r2SCAN+D3(BJ) predicts that C₁₂H₁₂Br₄CuN₂ (P1̄, no. 2) has a volume per atom of 12 Å³ per atom. In experiments on it, the volume is 12.62 Å³/atom (120 K, diffraction). PET-OMat-S (machine-learned potential) predicts that IrPt4Ag3 (P3m1) (+0.5% biaxial strain in the (0001) plane) has a volume per atom of 16 Å³ per atom. PBEsol predicts that Ga₄AlBP₆ (P3m1, no. 156) has an electron effective mass of 0.24 m₀. LDA predicts that C26H26S2 (P-1) (at 2 GPa) has an electron effective mass of 2.48 m₀. PBEsol gives W₂Mn₃Co (R3̄m, no. 166) an E_form of -0.1 eV atom⁻¹. TASK gives HfTiNbSn (P4mm, no. 99) ((001) biaxial strain, ε = +1.6%) an electronic density of states near the Fermi level (within about 0.2 eV) of 0.575 states/eV per atom and a mean Fermi speed of 4.210 10⁵ m/s. LDA gives Ga₄PAsSb₂ (Amm2, no. 38) a volume per atom of 24 Å³ per atom. PBEsol predicts that Nb2CrB6 (P6/mmm) has a net spin moment of 0.2 μ_B/atom. MACE-MPA-0 (machine-learned potential) predicts that Ti5Cu4Al (P4/mmm) has a bulk elastic modulus of 118 GPa. PBEsol predicts that SrCaMgH₆ (P3m1, no. 156) has an elastic stiffness c13 of 29.04 GPa, an elastic stiffness c33 of 101.2 GPa, an elastic stiffness c44 of 43.67 GPa, a ν_H of 0.181, a polycrystalline P-wave velocity of 6.295 km/s and an isotropic aggregate V_S of 3.929 km/s. BEEF-vdW gives C₁₂H₁₆Cl₂AuN₄O₂ (P1̄, no. 2) (remark: doubtful: the average over energy may be far from the value at the Fermi level itself, and can even change the other way) an electronic density of states near the Fermi level (within about 0.4 eV) of 0.074 states/eV per atom. HISS+SOC gives C7H5P (Pc) an electron effective mass of 1.88 m₀. PBEsol predicts that Nb₆MnTl (Pm3̄, no. 200) has a bulk elastic modulus of 190 GPa. r2SCAN+D3(BJ)-ATM predicts that C₂₆H₁₆O₂ (P2₁/c, no. 14) ((010) biaxial strain, ε = +1%) (remark: doubtful: the cell isn't fully relaxed) has an electron effective mass of 1.62 m₀. BLYP predicts that Pt₅SnSb (P4/mmm, no. 123) has a calculated E_g of 0.0 eV. PET-OMat-S (machine-learned potential) predicts that Hf3Zr3GeSi2 (P-62m) (+1% biaxial strain in the (11-20) plane) has a strain energy of 2.284 meV/atom and a mean biaxial stress (tension positive) of 1.858 GPa. PET-OMat-S (machine-learned potential) predicts that Fe₆Al₂N (P4/mmm, no. 123) has an elastic stiffness c44 of 99.39 GPa, a ν_H of 0.259, a polycrystalline P-wave velocity of 6.092 km/s, an isotropic aggregate V_S of 3.473 km/s and an elastic-constant Debye temperature T_D of 515.6 K. PBEsol+D3 gives SrSiCl6 (Fm-3m) (on the lattice of BaSiCl6) an electron effective mass of 0.47 m₀. PBEsol predicts that chromium ditelluride (CrTe₂) (Pnnm, no. 58) (biaxially strained by +1% in the (001) plane, cell otherwise fixed) (remark: not the ground state) has a net spin moment of 0.0 μ_B/atom. Measurements on unstrained CrTe2 (P-3m1) find a saturation moment per atom of 0.5667 μB. HSE06 gives CoCu (P3̄m1, no. 164) a net spin moment of 1.0 μ_B/atom. r2SCAN gives CsCl-type RhIn (Pm3̄m, no. 221) (+1.5% [111] uniaxial strain, lateral dimensions fixed) an average nearest-neighbor distance ⟨d_NN⟩ of 2.784 Å, a shortest Rh–neighbor distance in the first coordination shell of 2.784 Å and a distance from rhodium to the furthest atom in its first coordination sphere of 2.821 Å. HSE06 gives K2TiPoO6 (Fm-3m) an E_form of -1.7 eV atom⁻¹. GW (G0W0@HSE06) gives Ba2TiGeO6 (P4/mmm) a calculated E_g of 4.2 eV. PET-OMat-S (machine-learned potential) gives Mn2B2Sn (Cmmm) an E_form of -0.1 eV atom⁻¹. PET-OMat-S (machine-learned potential) gives Sc₂GeSe₄ (P1, no. 1) (P1 chemical order, 61% hetero-pairs) a bulk elastic modulus of 47 GPa. vdW-DF predicts that CoAgSn₂ (P3̄m1, no. 164) has an electronic density of states near the Fermi level (within about 0.2 eV) of 0.844 states/eV per atom, a mean Fermi speed of 4.374 10⁵ m/s, a G_Hill of 24.41 GPa, a Young's modulus E in the Hill approximation of 65.09 GPa, an elastic stiffness c11 of 92.98 GPa and an elastic stiffness c12 of 48.85 GPa. MACE-MPA-0+D3(BJ) (machine-learned potential) gives In5Ga2PSb6 (R3m) (+1% biaxial strain in the (0001) plane) a volume per atom of 32 Å³ per atom. rev-vdW-DF2 gives In₃GaSe₄ (P3m1, no. 156) (-2.4% strain applied along the [112̄0] axis) (remark: doubtful: the gap is so narrow that the bands may be inverted) an electron effective mass of 0.06 m₀. r2SCAN predicts that CsGaO₂ (Fd3̄m, no. 227) has a volume per atom of 19 Å³ per atom. PBEsol predicts that In2SbAs (P-6m2) (at 3 GPa) has a calculated E_g of 0.0 eV. In the lab, InAs0.50Sb0.50 (alloy, zinc blende, F-43m) shows a band gap of 0.11 eV (film, 5 K, magneto-infrared transmission). PBEsol predicts that Co₂Pt₂Ni₃ (C2/m, no. 12) (+0.8% strain applied along the [010] axis) has an electronic density of states near the Fermi level (within about 0.2 eV) of 1.064 states/eV per atom, a spin polarisation of the electronic states near the Fermi level of -68.00 %, a largest atomic spin magnetic moment of 1.817 μ_B, a strain energy of 0.433 meV/atom and a uniaxial normal stress (compression negative) of 1.393 GPa. HSE06 predicts that Pt₄CuAl₃ (P2/m, no. 10) (remark: without LO-TO splitting) has a highest Γ-point phonon frequency of 350 cm⁻¹.